DFT results

A slab model of the (001) surface of HfO$_2$ (ca. 10 Å thick) was studied in DFT (LDA), where its computed direct band gap equals 3.570 eV.

The (010) surface plane of monoclinic ZrO$_2$ [P2$_1$/c] (13.1 Å thick) was studied in HSE06@PBE, where its computed direct band gap equals 3.498 eV. Experimentally, bulk ZrO2 (monoclinic, P21/c) has a smallest direct gap of 5.3 eV (electron energy loss spectroscopy).

The (110) surface plane of HgTe [F$\bar{4}$3m] (13.8 Å thick) was studied in hybrid DFT (HSE06), where its computed direct band gap equals 0.923 eV. In the lab, bulk HgTe (zincblende, F-43m) shows a band gap of 0.0 eV (298 K, zero-gap, direct).

The (001) surface of Ge [P43212] (7.1 Å film, hydrogen-capped) was studied in HSE06@PBE, where its computed direct band gap equals 2.082 eV.

Within HSEsol, chalcopyrite-type SnZnSb$_2$ is found to have a computed direct band gap of 0.426 eV. When it is measured, the band gap is 0.4 eV.

Within PBE+D3(BJ), the (11$\bar{2}$0) surface plane of AlGaNAs [P3m1] (3.6 Å thick) is found to have a computed direct band gap of 2.175 eV.

The (110) surface of GeSiO4 [I41md] (8.6 Å film) was studied in hybrid DFT (HSE06), where its computed direct band gap equals 4.964 eV.

A two-dimensional crystal of InBr [Cmcm] (3 monolayers) was studied in HSE06@PBE, where its computed direct band gap equals 2.072 eV. Measurements on bulk InBr (Cmcm) find a smallest direct gap of 2.33 eV (2 K, polarised reflection).

Within vdW-DF-cx, a two-dimensional crystal of 2H-MoTe$_2$ (number of layers: 1) is found to have a computed direct band gap of 1.133 eV. In experiments on bulk MoTe2 (P63/mmc), the smallest direct gap is 1.06 eV (spectroscopic ellipsometry).

The (110) surface of zinc-blende AlP [F-43m] (3.9 Å film) was studied in r2SCAN+rVV10, where its computed direct band gap equals 2.874 eV. As measured, bulk AlP (F-43m) has a smallest direct gap of 3.62 eV (experimental value from Madelung's handbook).

The (11$\bar{2}$0) surface plane of ilmenite SnMgO$_3$ (5.3 Å thick) was studied in DFT (PBE), where its computed direct band gap equals 2.061 eV.

Within HSE06@PBE, the (001) surface plane of cerussite (PbCO$_3$) (4.3 Å thick) is found to have a computed direct band gap of 5.076 eV. In the lab, bulk PbCO3 (Pnma) shows a band gap of 4.4 eV.

Within DFT (PBE), the (11$\bar{2}$0) surface plane of BiKO$_3$ [R$\bar{3}$c] (6.0 Å thick) is found to have a computed direct band gap of 0.169 eV.

Within DFT (PBE), the (110) surface plane of zinc-blende CuCl (11.2 Å thick) is found to have a computed direct band gap of 1.539 eV. Experimentally, bulk CuCl (zincblende, F-43m) has a band gap of 3.4 eV.

A sheet of ZrS2 [P63mc] (3 layers) was studied in HSE06@PBE, where its computed direct band gap equals 2.778 eV.

The (100) surface plane of CdSb [Pbca] (12.8 Å thick) was studied in DFT (LDA), where its computed direct band gap equals 0.709 eV.

The (001) surface plane of sanmartinite (WZnO$_4$) (10.0 Å thick) was studied in HSE06@PBE, where its computed direct band gap equals 5.264 eV.

A two-dimensional crystal of PtTiSe$_3$Te [Pm] (2 monolayers) was studied in r2SCAN+D3(BJ) (remark: doubtful: the gap is so narrow that the bands may be crossed or inverted), where its computed direct band gap equals 0.283 eV.

Within hybrid DFT (HSE06), the (110) surface plane of zinc-blende CdTe [F$\bar{4}$3m] (7.0 Å thick) is found to have a computed direct band gap of 2.232 eV. In experiments on bulk CdTe (F-43m), the band gap is 1.45 eV (bulk).

Within r2SCAN+rVV10, the (100) surface plane of rutile TiO$_2$ [P4$_2$/mnm] (6.9 Å thick) is found to have a computed direct band gap of 2.542 eV. When bulk TiO2 (rutile, P42/mnm) is measured, the smallest direct gap is 3.2 eV.

The (001) surface plane of orthorhombic InLaO$_3$ (5.8 Å thick) was studied in DFT (PBE), where its computed direct band gap equals 2.311 eV.

Within PW91, the (001) surface plane of KI [Fm$\bar{3}$m] (7.2 Å thick) is found to have a computed direct band gap of 3.980 eV. In experiments on bulk KI (Fm-3m), the band gap is 6.3 eV (direct).

The (10$\bar{1}$1) surface plane of ilmenite-type NbLiO$_3$ [R$\bar{3}$] (8.7 Å thick) was studied in HSE06@PBE, where its computed direct band gap equals 5.602 eV. Measurements on bulk NbLiO3 (R3c) find a smallest direct gap of 3.9 eV (single crystal, 298 K, direct transition).

The (11$\bar{2}$0) surface plane of Al$_2$Ga$_3$As$_4$Sb [R3m] (6.1 Å thick) was studied in DFT (PBEsol) (remark: doubtful: the gap is so narrow that the bands may be crossed or inverted), where its computed direct band gap equals 0.202 eV.